As measured, NaBF4 (Cmcm) has a formation enthalpy of -1845 kJ/mol (298 K, Kubaschewski's thermochemical tables). According to DFT-r2SCAN, ferruccite (NaBF4) in Cmcm has a ΔHf of -3.2 eV/atom.

At the B3LYP level, rhombohedral Al₇P₃As₂Sb₂ in R3m shows a calculated direct band gap of 1.900 eV.

According to GFN1-xTB (tight binding), monoclinic PtMoSe₄ in P2/m (remark: doubtful: it relaxed to a cell whose proportions differ from the given one's by over 8%) has a bulk modulus of 41 GPa.

Measurements on Ag2O (anti-CdI2 type, P-3m1) find a = 3.072, c = 4.941 Å (high-temperature/high-pressure form). Measurements on unstrained Ag2O (Pn-3m) find a density of 7200 kg/m³. At the DFT-r2SCAN level, hexagonal Ag₂O ((0001) biaxial strain, ε = +3%) shows an a of 3.273 angstrom, a cell length c of 4.701 angstrom, a mass density of 8.822 g/cm^3, an avg. NN distance rNN of 2.323 angstrom, a shortest Ag–neighbor distance in the first coordination shell of 2.323 angstrom and a longest Ag bond length in the first coordination shell of 2.323 angstrom.

According to DFT (LDA), tetragonal Mg₂ZrSnO₆ in P4/mmm (remark: doubtful) has an average electronic part of the relative permittivity of 4.595.

According to DFT-PBEsol, Cd3Zn3SSe5 in P3m1 has a C13 of 40.13 GPa, a C33 of 108.0 GPa, a C44 of 16.32 GPa, a Poisson's ratio (Hill) of 0.348, a polycrystalline P-wave velocity of 3.969 km s⁻¹ and a vt (polycrystal) of 1.917 km s⁻¹.

According to DFT-PBE, Re3B in Cmcm (at 8 GPa) has a DOS near EF (about ±0.2 eV) of 0.559 states/eV per atom.

According to DFT (LDA), hexagonal AsVSe₄ in P6̄m2 has a DOS near EF (about ±0.2 eV) of 0.462 states/eV per atom, a spin polarization ratio near the Fermi energy of -20.95 % and a largest atomic spin magnetic moment of 0.823 Bohr magnetons.

According to DFT (LDA), monoclinic Ge₄SSe₂Te in Pm has a directionally averaged hole effective mass (harmonic mean) of 0.318 m_0.

At the DFT-PBEsol level, Pt2Si in P63/mmc (at 4 GPa) shows a DOS near EF (about ±0.2 eV) of 0.424 states/eV per atom.

At the DFT-PBE level, orthorhombic CdMnTe₂ in Pmmm (remark: doubtful: it includes the strain energy of another functional's geometry) shows a ΔHf of -0.1 eV/atom.

Measurements on unstrained WSe2 (P63/mmc) find a highest zone-centre phonon of 310 cm⁻¹ (resonant Raman scattering). According to PET-MAD-S 1.6+D3(BJ) (machine-learned potential), 2H-WSe₂ in P6₃/mmc ((0001) biaxial strain, ε = +1%) (remark: without LO-TO splitting) has a highest-frequency Γ mode without LO–TO splitting of 309 1/cm.

According to DFT-r2SCAN, monoclinic CuAl₃ in C2/m has a vt (polycrystal) of 3.341 km s⁻¹ and a ΘD (elastic) of 454.6 K.

In experiments on CaO (Fm-3m), the highest zone-centre phonon is 311 cm⁻¹. At the PBEsol+D4 level, rock salt CaO (remark: without LO-TO splitting) shows a highest-frequency Γ mode without LO–TO splitting of 280 1/cm.

According to DFT (LDA), hexagonal MoReSe₄ in P6̄m2 (remark: doubtful: it includes the strain energy of another functional's geometry) has a ΔHf of -0.4 eV/atom.

According to DFT (LDA), Na4Co4PAs3 in Pmm2 has a DOS near EF (about ±0.4 eV) of 0.697 states/eV per atom.

According to r2SCAN+D3(BJ), Mg6HgTe7 in R3m has an electron band mass of 0.15 m_0.

According to DFT (LDA), HfNb3O8 in Immm has a V/N of 12 Å³ per atom.

At the SevenNet-l3i5 (machine-learned potential) level, trigonal HfZrTaN₃ in P3m1 shows a bulk modulus of 268 GPa.

According to SevenNet-l3i5 (machine-learned potential), NiFe in P-6m2 (-0.8% uniaxial strain along [1-100]) has an E(ε) − E(0) of 0.219 meV/atom and a stress along the uniaxial loading direction (positive for tension) of -0.769 GPa.

According to DFT-PBEsol, monoclinic Hf₂TiMoO₈ in Cm has a V/N of 13 Å³ per atom.

According to revTPSS, cubic ZrTe in F4̄3m has a DOS near EF (about ±0.2 eV) of 1.582 states/eV per atom, an average Fermi velocity of 2.458 10⁵ m/s and a total energy with respect to the Pnma structure of 976.1 meV/atom.

According to SevenNet-0 (machine-learned potential), monoclinic Ta₃Mo₂VC₆ in Pm ((100) biaxial strain, ε = -4.5%) has a V/N of 10 Å³ per atom.

According to EAM (force field), FeCo2Pt in C2/m has a bulk modulus of 245 GPa.

At the DFT-PBE level, a two-dimensional crystal of Bi₂Sb₄Se₆Te₃ (biaxial strain ε∥ = -1.2%) shows an electron band mass of 0.10 m_0.

At the DFT (LDA) level, rhombohedral NaYAsBr in R3m (remark: without LO-TO splitting) shows a highest-frequency Γ mode without LO–TO splitting of 211 1/cm.

According to PBE+U, orthorhombic GdCr₁₀Ga₃C in Fmm2 has an a of 11.98 angstrom, a b of 12.14 angstrom and a cell length c of 11.32 angstrom.

At the GFN1-xTB (tight binding) level, trigonal W₄S₃Se₅ in P3m1 ((0001) biaxial strain, ε = +1%) shows an electron band mass of 0.66 m_0.

In the lab, K2CO3 (P21/c) shows a static permittivity of 4.96 (291 K, at 200 kHz). At the DFT-PBE level, beta-K₂CO₃ in C2/c shows an εs of 8.

At the AM05 level, tetragonal AlPt₂ in I4/mmm shows a lowest zone-centre optic mode frequency (negative when imaginary) of 81.07 1/cm.

According to DFT-PBEsol, anti-Ruddlesden–Popper Ba₄As₂O ((100) biaxial strain, ε = +1.6%) has an electron band mass of 0.20 m_0.

According to DFT-r2SCAN, orthorhombic Sc₂PbS₄ in Pnma has an electron band mass of 0.69 m_0.